Computed values

At the hybrid DFT (HSE06) level, rhombohedral CoLa2Ba [No. 160] shows an average DOS within approximately ±0.4 eV of the Fermi level of 0.837 states/eV per atom.
According to DFT (PBEsol), tetragonal Zr3Pb [No. 139] has an average DOS within approximately ±0.4 eV of the Fermi level of 1.136 states/eV per atom.
At the hybrid DFT (HSE06) level, hexagonal ordered Ta0.5Nb0.5Ir3 [No. 187] (m/n superlattice, m = 1, n = 1) shows an average DOS within approximately ±0.4 eV of the Fermi level of 0.267 states/eV per atom.
According to SOGGA, Heusler TiCo2Sn [Fm-3m] has an average DOS within approximately ±0.4 eV of the Fermi level of 0.556 states/eV per atom, a spin polarization near the Fermi level of -1.65 % and a maximum local spin moment of 1.016 μB. In experiments on TiCo2Sn (Fm-3m), the ordered moment is 1.03 μB (for Co, Moment per Co).
According to DFT (r2SCAN), tetragonal Al2ZnAg4Mn [No. 123] has an average DOS within approximately ±0.4 eV of the Fermi level of 0.307 states/eV per atom, a spin polarization near the Fermi level of -20.50 % and a maximum local spin moment of 3.865 μB.
At the DFT (r2SCAN) level, cubic GaFeRuCr [No. 216] shows an average DOS within approximately ±0.4 eV of the Fermi level of 0.967 states/eV per atom, a spin polarization near the Fermi level of -9.69 % and a maximum local spin moment of 2.384 μB.
At the DFT (PBEsol) level, cubic AlV3 [No. 223] shows an average DOS within approximately ±0.4 eV of the Fermi level of 1.499 states/eV per atom.
At the DFT (r2SCAN) level, tetragonal ordered Ta0.5Nb0.5MnNi2 [No. 129] (m/n superlattice, m = 2, n = 2) shows an average DOS within approximately ±0.4 eV of the Fermi level of 0.659 states/eV per atom, a spin polarization near the Fermi level of -48.09 % and a maximum local spin moment of 3.040 μB.
At the WC level, rhombohedral ordered Hf2In0.5Ga0.5C [No. 166] (m/n superlattice, m = 1, n = 1) shows an average DOS within approximately ±0.4 eV of the Fermi level of 0.296 states/eV per atom.
At the vdW-DF-cx level, orthorhombic In2RhY [No. 63] shows an average DOS within approximately ±0.4 eV of the Fermi level of 0.556 states/eV per atom.
According to DFT-LDA, V2RuPt [Pmmm] (1 + 1 superlattice) has an average DOS within approximately ±0.4 eV of the Fermi level of 1.140 states/eV per atom.
According to hybrid DFT (HSE06), Hf2Ti2In2AlGa [Pmm2] (2 + 2 superlattice) has an average DOS within approximately ±0.4 eV of the Fermi level of 0.497 states/eV per atom.